| Compound | Space group | System | experiment | Functional | Remark | Result |
|---|---|---|---|---|---|---|
| Ga₃Se₂S | Cm, no. 8 | atomically thin sheet, 2L | - | PBE+D3(BJ) | doubtful | VBM depth below vacuum 5.78 eV |
| HfNbSnS₆ | P3m1, no. 156 | neutral missing Hf atom (v(Hf)), 36-atom simulation cell, with respect to the elemental phases | - | optB88-vdW | doubtful: it includes the strain energy of another functional's geometry | E_form 8.76 eV |
| rock-salt BaS | Fm-3m | - | volume = 32.58 Å³/atom (diffraction) | optB88-vdW | - | volume 33.1 Å³ per atom |
| MnP-type palladium monogermanide(001) surface | Pnma, no. 62 | thickness t = 9.3 Å | - | GGA-PBEsol | - | specific surface energy 1.44 J/m² |
| Hf2SnS6 | - | sheet | - | GGA-PBEsol | - | VBM depth below vacuum 6.51 eV |
| Cu₂InAlO₄ | P2/m, no. 10 | - | - | PW91 | - | calculated max. energy gap near EF 1.115 eV; calculated energy of the lowest unoccupied state relative to the highest occupied state 1.115 eV |
| VCo₄Ni₃Si₄ | Pm, no. 6 | - | - | PW91 | - | density of states N(E) averaged over approximately EF ± 0.4 eV 0.819 states/eV per atom |
| ZrTiN₂(11-20) surface | R-3m, no. 166 | thickness t = 9.3 Å | - | GGA-PBE | - | workfunction 2.71 eV |